{"compound": "(10-11)-oriented Ca2SF2 surface", "space_group": "P-3m1, No. 164", "system": "9.0 Å film", "method": "r2SCAN+D3(BJ)", "ionization potential (IP) [eV]": 2.3}
{"compound": "B5PAs3Sb", "space_group": "R3m, No. 160", "method": "r2SCAN", "electron effective mass [m0]": 0.31}
{"compound": "(100)-oriented AuCu5 surface", "space_group": "Cmmm, No. 65", "system": "5.5 Å film", "method": "HSE06", "remark": "doubtful: it includes the strain energy of another functional's geometry", "specific surface energy [J m⁻²]": 1.3}
{"compound": "LuPO4", "space_group": "P4/nbm, No. 125", "method": "r2SCAN", "cell volume per atom [Å³/atom]": 10, "observed": "LuPO4 (I41/amd): volume 11.45 Å³/atom (diffraction)"}
{"compound": "(101)-oriented WRh surface", "space_group": "P4/mmm, No. 123", "system": "6.7 Å film", "method": "r2SCAN", "specific surface energy [J m⁻²]": 2.8}
{"compound": "(001)-oriented Ca3Pd2As4 surface", "space_group": "C2/m, No. 12", "system": "16.1 Å film", "method": "r2SCAN", "density of electronic states g(E) within roughly 0.2 eV on either side of the Fermi level [states/eV per atom]": 0.440}
{"compound": "YScIn2N4", "space_group": "I-4m2", "method": "r2SCAN", "cell volume per atom [Å³/atom]": 13}
{"compound": "(010)-oriented Y2ScAlO6 surface", "space_group": "P2_1/c, No. 14", "system": "5.5 Å film", "method": "HSE12", "calculated direct gap Eg,dir [eV]": 4.993}